## tetragonal Mg5ZnO6 (space group P-4m2, tetragonal)
PET-OMAD-S (machine-learned potential) results
volume: 14.6 Å³ per atom

## orthorhombic SrNi2Zn2 (space group Fmmm, orthorhombic)
AM05 results
volume: 17.1 Å³ per atom

## orthorhombic Ag2Zn (space group Fmmm, orthorhombic)
optB88-vdW results
volume: 16.9 Å³ per atom

## orthorhombic RhPt2Zn (space group Cmmm, orthorhombic), -4.5% biaxial strain in the (001) plane
HSE results
volume: 13.7 Å³ per atom

## cubic TaNi4Ga (space group F-43m, cubic)
r²SCAN results
volume: 12.1 Å³ per atom

## monoclinic Cs2Al2As2S (space group C2/m, monoclinic), at 6 GPa
GGA-PBEsol results
volume: 24.7 Å³ per atom

## tetragonal Ti4GaGe (space group P4/mmm, tetragonal)
GGA-PBEsol results
volume: 15.7 Å³ per atom

## tetragonal VSn (space group I4/mmm, tetragonal)
vdW-DF3-opt2 results
volume: 19.0 Å³ per atom

## rhombohedral HfPtS2 (space group R-3m, rhombohedral)
HISS results
volume: 20.6 Å³ per atom

## trigonal Mg2Al2S3Te2 (space group P-3m1, trigonal), -1.6% biaxial strain in the (0001) plane
HSE06+D3 results
volume: 23.3 Å³ per atom

## trigonal Cd3HgSTe3 (space group P3m1, trigonal)
Stillinger-Weber (force field) results
volume: 31.4 Å³ per atom

## tetragonal In5GaSb6 (space group P-4m2, tetragonal)
DFT-LDA results
volume: 32.8 Å³ per atom

## zincblende magnesium selenide
WC results
volume: 26.2 Å³ per atom

## orthorhombic MgAlAsO (space group Pca2_1, orthorhombic)
GGA-PBEsol results
volume: 16.5 Å³ per atom

## monoclinic SrCa5Te6 (space group C2/m, monoclinic)
HSE results
volume: 33.3 Å³ per atom

## cubic Mg3CdTe4 (space group P-43m, cubic), at 2 GPa
r²SCAN results
volume: 32.5 Å³ per atom

## anticotunnite sodium sulfide
r²SCAN results
volume: 21.1 Å³ per atom
expt.: Na2S (Fm-3m): volume 23.39 Å³/atom (diffraction)

## rhombohedral CoNiGeSi3 (space group R3m, rhombohedral), +0.8% uniaxial strain along [0001]
r²SCAN results
volume: 13.2 Å³ per atom

## monoclinic CaMg3Se4 (space group Cm, monoclinic), at 2 GPa
TM results
volume: 25.0 Å³ per atom

## trigonal Cu2Al3 (space group P-3m1, trigonal)
GGA-PBEsol results
volume: 14.5 Å³ per atom

## WFeCoSi (space group F-43m)
r²SCAN results
volume: 12.1 Å³ per atom

## BaSr5Si2O10 (space group Fmm2)
r²SCAN results
volume: 14.7 Å³ per atom

## hcp cobalt, +2% uniaxial strain along [1-100]
r²SCAN results
volume: 10.7 Å³ per atom
expt.: unstrained Co (P63/mmc): volume 11.08 Å³/atom (diffraction)

## orthorhombic titanium(IV) nitride (Ti3N4) (space group Pnma, orthorhombic)
PET-MAD-S 1.6+D3(BJ) (machine-learned potential) results
volume: 9.9 Å³ per atom